DFT results

Crystal; Space group; Case; experiment; Method; Remark; Result
chalcopyrite copper gallium diselenide; -; -1.5% (001) biaxial strain; -; PET-OMat-S (machine-learned potential); -; "energy difference ΔE with respect to the unstrained lattice 2.419 meV atom⁻¹; mean in-plane stress σ_∥ (positive = tensile) -1.148 GPa"
vacancy-ordered double perovskite cesium hexachloroplumbate(IV); Fm3̄m; uniaxial strain ε = +2.25% along [111]; unstrained Cs2PbCl6 (Fm-3m): volume 31.57 Å³/atom (diffraction); MACE-MPA-0 (machine-learned potential); -; cell volume per atom 36.8 Å3/atom
V2S3Se; -; sheet, +2% biaxial strain in its plane; -; SevenNet-l3i5 (machine-learned potential); -; "energy difference ΔE with respect to the unstrained lattice 8.989 meV atom⁻¹; average in-plane stress (tensile positive) 2.324 N/m"
W3MoO12; P4/mmm; +1.2% biaxial strain in the (110) plane; -; SevenNet-0 (machine-learned potential); -; "energy difference ΔE with respect to the unstrained lattice 4.946 meV atom⁻¹; mean in-plane stress σ_∥ (positive = tensile) 4.520 GPa"
iron; Fm3̄m; -; Fe (Im-3m): volume 11.70 Å³/atom (8 K, diffraction); MEAM (force field); -; cell volume per atom 11.8 Å3/atom
In2ClI; Amm2; -; -; DFT (LDA); without LO-TO splitting; maximum zone-center phonon frequency (no LO-TO splitting) 128 cm^-1
AlB2-type ThNi₂; -; -; -; DFT (LDA); -; lowest ω_opt(Γ) (< 0 if imaginary) 92.10 cm^-1
In3Al2GaN6; P31m; -; -; DFT-PBEsol; -; "a-axis length 5.755 Å; lattice constant c 5.465 Å; mass density 5.849 g cm⁻³; nearest-neighbor distance averaged over all atoms 1.960 Å"
PbBi2TiO6; R32; at 6 GPa; -; mBJ; -; reciprocal of the direction-averaged inverse hole effective mass 0.732 m0
Ta₃TiVC₅; I4mm; -; -; MACE-MPA-0 (machine-learned potential); -; "Hill-averaged shear modulus G_H 214.3 GPa; aggregate Young's modulus Y (VRH) 528.8 GPa; elastic modulus C11 610.7 GPa; elastic modulus C12 241.9 GPa; elastic modulus C13 146.4 GPa; elastic modulus C33 690.9 GPa"
Ge2BiSbTe5; P1; P1 order with 44% unlike pairs; -; DFT-PBEsol; -; cell volume per atom 30.8 Å3/atom
SnGeSi₄O₁₂; C2; -; -; PET-OMat-S (machine-learned potential); -; cell volume per atom 14.2 Å3/atom